First-principles data

formula & symmetry & system & experiment & functional & result \\
\hline
ZnRh$_2$Ir & I$\bar{4}$m2 & - & - & SevenNet-0 (machine-learned potential) & elastic constant C$_{44}$ 76.63 GPa; isotropic Poisson ratio (VRH) 0.404; aggregate compressional wave velocity V$_P$ 4.648 km/s; aggregate shear-wave velocity V$_S$ 1.863 km/s; θ$_D$^el 259.5 K \\
antimony sulfide bromide & C2/m & at 4 GPa & SbSBr (Pnma) at ambient pressure: volume 26.18 Å³/atom (diffraction) & PBEsol+D3(BJ) & cell volume per atom 22.3 Å3/atom \\